Compound & Space group & Case & observed & Functional & Remark & Result \\
\hline
C$_5$H$_7$N$_{11}$O$_6$ & P$\bar{1}$ & under an applied pressure of 3 GPa & C5H7N11O6 (P-1): a = 6.843, b = 7.191, c = 12.012 Å (single crystal, 150 K, single-crystal X-ray diffraction, on the paper's own axes) & rVV10 & - & lattice constant a 6.340 Å; unit-cell parameter b 7.007 Å; c-axis lattice parameter 11.74 Å; theoretical density 2.072 g/cm^3; nearest-neighbor distance averaged over all atoms 1.185 Å; minimum distance from H to its nearest neighbors 1.022 Å \\
ordered Cd$_{0.25}$Hg$_{0.25}$Zn$_{0.5}$S & C2 & - & - & hybrid DFT (HSE06) & - & lattice constant a 8.040 Å; unit-cell parameter b 11.21 Å; c-axis lattice parameter 5.686 Å; theoretical density 5.243 g/cm^3; nearest-neighbor distance averaged over all atoms 2.404 Å \\
zinc tin antimonide & I$\bar{4}$2d & under biaxial strain of -2% in the (110) plane & unstrained ZnSnSb2 (chalcopyrite, I-42d): a = 6.28, c = 12.56 Å, density = 5.752 g/cm³ (X-ray) & hybrid DFT (HSE06) & - & lattice constant a 6.302 Å; c-axis lattice parameter 12.43 Å; theoretical density 5.755 g/cm^3; nearest-neighbor distance averaged over all atoms 2.666 Å; minimum distance from Sn to its nearest neighbors 2.793 Å; distance from tin to the furthest atom in its first coordination sphere 2.813 Å \\
cesium nickel tribromide & P6$_3$/mmc & - & a = 7.49 Å (hexagonal, doubled cell with c = 12.48 A) & DFT (r2SCAN) & - & lattice constant a 7.574 Å; c-axis lattice parameter 6.267 Å; theoretical density 4.601 g/cm^3; nearest-neighbor distance averaged over all atoms 2.807 Å \\
PdGaCl6 & P-1 & - & - & DFT (r2SCAN) & - & lattice constant a 5.961 Å; unit-cell parameter b 5.988 Å; c-axis lattice parameter 6.417 Å; theoretical density 3.747 g/cm^3; nearest-neighbor distance averaged over all atoms 2.326 Å \\
Co2 Cu1 Fe1 Ge8 La4 & Cm & under biaxial strain of -3% in the (001) plane & - & DFT (r2SCAN) & - & lattice constant a 8.406 Å; unit-cell parameter b 8.232 Å; c-axis lattice parameter 8.925 Å; theoretical density 7.601 g/cm^3; nearest-neighbor distance averaged over all atoms 2.554 Å; minimum distance from La to its nearest neighbors 3.122 Å \\
As1 Cl1 Cu2 & P3m1 & - & - & DFT (r2SCAN) & - & lattice constant a 3.388 Å; c-axis lattice parameter 6.878 Å; theoretical density 5.766 g/cm^3; nearest-neighbor distance averaged over all atoms 2.368 Å; minimum distance from Cl to its nearest neighbors 2.258 Å; distance from chlorine to the furthest atom in its first coordination sphere 2.511 Å \\
Co1 Fe2 Mn3 & Pm & - & - & DFT-PBEsol & - & lattice constant a 2.397 Å; unit-cell parameter b 3.924 Å; c-axis lattice parameter 6.794 Å; theoretical density 8.716 g/cm^3; nearest-neighbor distance averaged over all atoms 2.383 Å; lattice parameter β (conventional cell) 90.37 ° \\
C$_{17}$H$_{13}$F$_3$O$_5$S & P$\bar{1}$ & under an applied pressure of 2 GPa & - & rVV10 & doubtful & lattice constant a 7.731 Å \\
Ba1 Ge7 P12 & R$\bar{3}$ & - & a = 12.631 Å (powder X-ray diffraction) & DFT (r2SCAN) & - & lattice constant a 12.72 Å; c-axis lattice parameter 9.338 Å; theoretical density 3.874 g/cm^3; nearest-neighbor distance averaged over all atoms 2.306 Å; minimum distance from Ge to its nearest neighbors 2.296 Å; distance from germanium to the furthest atom in its first coordination sphere 2.559 Å \\
Ag8 Mn3 Nb1 & P3m1 & under an applied pressure of 10 GPa & - & DFT-PBEsol & - & lattice constant a 5.190 Å; c-axis lattice parameter 8.309 Å; theoretical density 9.600 g/cm^3; nearest-neighbor distance averaged over all atoms 2.669 Å; average Ag-site bond length (first coordination sphere) 2.771 Å \\
tetragonal rutile stannic oxide & - & uniaxial strain ∥ [110]: -0.8% & unstrained SnO2 (cassiterite, P42/mnm): density = 6.95 g/cm³ (single crystal); unstrained SnO2 (rutile, P42/mnm): a = 4.74, c = 3.19 Å & hybrid DFT (HSE06) & - & lattice constant a 4.734 Å; c-axis lattice parameter 3.199 Å; theoretical density 6.982 g/cm^3; nearest-neighbor distance averaged over all atoms 2.049 Å; minimum distance from O to its nearest neighbors 2.043 Å; distance from oxygen to the furthest atom in its first coordination sphere 2.063 Å \\